DFT results

Compound & Symmetry & Case & Functional & Remark & Mean atomic volume [Å^3/atom] & measured \\
\hline
double perovskite Ba₂CoMoO₆ & - & - & PBEsol & - & 12.8 & volume = 13.22 Å³/atom (diffraction) \\
trigonal ordered W₀.₅Mo₀.₅N & P3m1 & +0.5% uniaxial strain along [11-20] & PBE & - & 11.9 & - \\
AlB3N4 & Imm2 & at 1.5 GPa & GFN1-xTB (tight binding) & doubtful: it relaxed to a cell whose proportions differ from the given one's by over 8% & 10.5 & - \\
Ti & P6/mmm & - & MACE-MPA-0 (machine-learned potential) & - & 17.0 & Ti (P63/mmc): volume = 17.66 Å³/atom (diffraction) \\
SnSi2 & Cm & - & PBE & - & 25.0 & - \\
rhombohedral ferric oxide (Fe₂O₃) & R3̄c & - & PBEsol & - & 8.5 & Fe2O3 (C2/c): volume = 10.07 Å³/atom (293 K, diffraction) \\
cubic CoTi & Pm3̄m & - & PBE & not the ground state & 13.2 & - \\
hexagonal ordered Si₀.₅Ge₀.₅ & P6̄m2 & - & MACE-MPA-0 (machine-learned potential) & - & 21.8 & - \\